Calculated properties

- cubic BP: hybrid DFT (HSE06) computed E_g (direct) 4.393 eV; vs lab value: BP (F-43m): smallest direct gap = 4.25 eV (film, photo- and electroreflectance)
- BN (space group F-43m): PW91 computed E_g (direct) 8.849 eV; vs lab value: BN (hexagonal (layered), P63/mmc): smallest direct gap = 6.42 eV (film, 300 K, photocurrent excitation spectroscopy)